- Hf2MoWO10 (Pm), +0.5% biaxial strain in the (001) plane: r2SCAN mean electron mass 0.96 m_e
- ZrHf2Se6 (P-31m): HSE06+D3(BJ) (remark: doubtful: it includes the strain energy of another functional's geometry) energy of formation -1.53 eV/atom
- C10H6N2O4 (P-1): r²SCAN+D3(BJ) lattice constant a 7.116 Å, lattice constant b 7.558 Å, lattice constant c 9.109 Å, density 1.655 g/cm³, mean distance to the nearest neighbour 1.176 Å
- Ba2Sc2O5 (P4/mmm), at 9 GPa: HSE06 mean electron mass 0.70 m_e
- zinc-blende CoN, (110) plane strained biaxially by -2%: BLYP volume 9.8 Å³/atom
- Y2Mo2O7 (Fd-3m), at 15 gigapascals: r2SCAN volume 11.5 Å³/atom; vs measured: Y2Mo2O7 (Fd-3m) at ambient pressure: volume = 12.17 Å³/atom (diffraction)
- Au7Co (Fm-3m), at the lattice parameters of Ir7Co: SevenNet-l3i5 (machine-learned potential) bulk modulus 364 GPa
- CoNi4Ag3 (P4mm): PET-OMat-S (machine-learned potential) (remark: without LO-TO splitting) top optical phonon 253 cm-1
- TaNb3Co4P4 (Pm), applied [100]–[001] shear of +2.25%: PBEsol density of states within about 0.4 eV of the Fermi level 0.699 states/eV per atom, energy relative to the unstrained cell 2.667 meV/atom, shear stress 3.090 GPa
- HfTi3C2N2 (R-3m): HSE06 computed band gap 0.00 eV
- Ni2AgSn6 (C2/m), (001) plane strained biaxially by +0.75%: r2SCAN volume 21.8 Å³/atom
- HfZrN2 (P-6m2), started as P3m1: vdW-DF2 (remark: doubtful) mean Fermi velocity 4.579 10⁵ m/s
- TaSbRh6 (P4/mmm), -2.4% [110] uniaxial strain: PBEsol density of states within about 0.2 eV of the Fermi level 0.609 states/eV per atom, energy relative to the unstrained cell 10.88 meV/atom, uniaxial stress, positive in tension -10.31 GPa
- PbSi8C (R3m): PET-MAD-S 1.6 (machine-learned potential) bulk modulus 82 GPa
- Ba4Ge2N4Br2ICl (P1): HSE06+BSE binding energy of the lowest direct exciton 1.337 eV, refractive index at 589 nm with excitons 2.070
- CaPtP6 (C2/m), at the lattice parameters of SrPtP6: PBEsol shear modulus (Hill average) 23.91 GPa, Young's modulus (Hill average) 59.79 GPa, Poisson's ratio (Hill average) 0.251, longitudinal speed of sound in a polycrystal 4.137 km/s, transverse speed of sound in a polycrystal 2.387 km/s, elastic Debye temperature 286.8 K
- C2Cl4N3P (Cmcm): r2SCAN computed smallest direct gap 3.984 eV
- CrB-type VB: PET-MAD-S 1.6 (machine-learned potential) volume 9.0 Å³/atom; vs measured: volume = 9.43 Å³/atom (diffraction)
- V3Cr4 (R-3): PBEsol energy of formation -0.09 eV/atom
- C7H6IN3O4S2 (P1): SevenNet-l3i5+D3(BJ) (machine-learned potential) energy of formation -0.33 eV/atom
- WMo2TiSe8 (P3m1), uniaxially strained by +3.6% along [11-20], zero transverse strain: GFN1-xTB (tight binding) (remark: doubtful: it relaxed to a cell whose proportions differ from the given one's by over 8%) computed band gap 0.00 eV
- Pb2BiTaO6 (Pmm2): PET-OMat-S (machine-learned potential) lowest optical phonon at the zone centre (negative if imaginary) -122.9 cm⁻¹
- Ga2As2Se3Te3 (P2/m): HSE06 density of states within about 0.2 eV of the Fermi level 0.263 states/eV per atom
- ordered PbSe0.5Te0.5 (Pmn2_1): rev-vdW-DF2 volume 32.2 Å³/atom
- HgMg2S3 (P3m1): r2SCAN volume 23.7 Å³/atom
- AlN (Fm-3m), -2% [110] uniaxial strain: PBEsol hole mass (harmonic mean over directions) 0.587 m_e, energy relative to the unstrained cell 6.151 meV/atom, uniaxial stress, positive in tension -11.99 GPa
- CS2 (R-3c), at 1 gigapascals: r²SCAN+D3(BJ) volume 23.4 Å³/atom
- TaRhCu4 (F-43m): SevenNet-l3i5 (machine-learned potential) energy of formation -0.09 eV/atom
- Rh5Pt4 (I4/mmm), uniaxially strained by +1.5% along [110], zero transverse strain: SevenNet-l3i5 (machine-learned potential) energy relative to the unstrained cell 3.125 meV/atom, uniaxial stress, positive in tension 4.394 GPa
- TaTcIrAl (P4/nmm): PBEsol (remark: doubtful) density of states within about 0.4 eV of the Fermi level 0.264 states/eV per atom
- Cu2CdSnTe4 (Ama2): HSE06 computed smallest direct gap 0.452 eV
- Hf3Ta2Se9Te (P3m1): HSE06 computed band gap 0.00 eV